With r²SCAN, we obtain for Li3Zn2Sn4 (space group P63/mmc) a density of 5.09 g/cm³, an energy above competing phases of 123 meV/atom, a cohesive energy of 2.46 eV/atom and a states at Fermi level of 0.20 per eV per atom.
With r²SCAN, we obtain for VRu (space group Pmma) a formation energy of -0.32 eV per atom.
Calculations on RuPtSb6 (space group C2/m) with r²SCAN+rVV10 yield a shear modulus of 62 GPa and a Young's modulus of 154 GPa.
Calculations on molybdenum(VI) oxide (MoO3) (space group P2/c) with HSE yield a theoretical least direct gap of 3.15 eV. In experiments on MoO3 (orthorhombic alpha-MoO3, Pnma), the smallest direct gap is 3.2 eV (nanostructure, diffuse reflectance spectroscopy).
Calculations on a (103)-oriented surface of RbZn2Sb2 (space group I4/mmm) with r²SCAN yield a surface energy of 0.33 J/m².
Calculations on LuHfN2 (space group I41/amd) with r²SCAN yield a density of 12.92 g/cm³, an energy above competing phases of 25 meV/atom, a cohesive energy of 7.07 eV/atom and a states at Fermi level of 0.22 per eV per atom.
Calculations on LuMgAuS3 (space group R3m) with HSEsol yield a formation energy of -1.49 eV per atom.
With r²SCAN, we obtain for RbK4Ba (space group P-3m1) a root-mean-square Fermi velocity of 6.04 10⁵ m/s, a plasma frequency along a of 3.49 eV, a plasma frequency along b of 3.49 eV and a plasma frequency along c of 1.17 eV.
Calculations on Mg2Ag3In (space group P-3m1) with r²SCAN, from the Fermi surface yield a mean plasma frequency of 7.15 eV.
With r²SCAN+U, we obtain for MgWOF5 (space group P4) a shear modulus of 34 GPa and a Young's modulus of 82 GPa.
Calculations on PbZrO3 (space group Pbam) (no spin) with HSE yield a theoretical band gap of 3.93 eV.
With r²SCAN+rVV10, we obtain for KAcS2 (space group P63/mmc) a shear modulus of 21 GPa and a Young's modulus of 54 GPa.